DFT results

Compound  Space group  Case  Functional  Remark  Result  lab value
alpha-manganese sulfate  -  +1.5% (100) biaxial strain, out-of-plane dimension fixed  DFT (PBE)  -  harmonic average of the effective mass of holes over crystal directions 1.269 m₀; largest atomic spin magnetic moment 4.548 μ_B; strain energy 1.255 meV per atom; mean in-plane stress σ∥ (positive = tensile) 1.622 GPa  MnSO4 (Cmcm): ordered moment 4.8 μB (for Mn, at 4.2 K, by neutron diffraction, on a polycrystal)
3C-SiC  F-43m  -  MS2  -  calculated direct band gap 4.880 eV  smallest direct gap 6.0 eV (cubic, 300 K)
tetragonal ordered CuIn₀.₅Al₀.₅S₂  I4̄  (001)-plane biaxial strain: -1%  PBE+D3(BJ)  -  calculated band gap Eg 1.1 eV  -
gamma-silicon nitride  -  -  SevenNet-l3i5 (machine-learned potential)  -  Voigt–Reuss–Hill shear modulus 238.9 GPa; Hill-averaged Young's modulus 583.0 GPa; ΔE relative to P63/m 147.6 meV per atom  shear modulus 148 GPa (γ, spinel, nanoindentation), Young's modulus 583.8 GPa (cubic spinel (gamma), ceramic, Brillouin scattering)
rock-salt titanium carbide  Fm3̄m  at a pressure of 4 GPa  DFT (PBEsol)  -  mean atomic volume 10 A^3/atom  TiC (Fm-3m) at ambient pressure: volume 10.13 Å³/atom (diffraction)
Ag3AsS3  C2/c  -  PBE+D3  doubtful  harmonic average of the effective mass of holes over crystal directions 1.337 m₀  -
hexagonal La2O3  P-3m1  -0.8% biaxial strain in the (0001) plane  DFT (PBEsol)  without LO-TO splitting  highest optical phonon frequency at Γ 440 cm⁻¹  unstrained La2O3 (P-3m1): highest zone-centre phonon 408 cm⁻¹ (single crystal, Raman spectroscopy)
tetragonal ordered Hg₀.₂₅Zn₀.₇₅S  P4̄m2  (001)-plane biaxial strain: +1.2%  CHGNet 0.3.0 (machine-learned potential)  -  lowest zone-center optical phonon frequency (negative if imaginary) 37.51 cm⁻¹  -